Simulation summary

[DFT (PBEsol)] monoclinic Al₂InN₅Sc₂ (C2/m), +0.5% (010) biaxial strain: hole mass (harmonic mean over directions) = 0.586 m_e, energy relative to the unstrained cell = 0.651 meV/atom, mean in-plane stress, positive in tension = 2.276 GPa
[r2SCAN meta-GGA] hcp Ni (P6₃/mmc) (remark: doubtful): mean Fermi velocity = 2.535 10⁵ m/s
[PBE+D3(BJ)] orthorhombic O₃S₃W₂ (Cmm2), -1% [010] uniaxial strain: longest distance from W to its first shell of neighbours = 2.347 Å, mean transverse strain = 1.317 %
[HSEsol] orthorhombic Br₃CsCu₂ (Cmcm): theoretical smallest direct gap = 3.353 eV [expt.: optical gap = 3.89 eV (powder, photoluminescence excitation peak at room temperature)]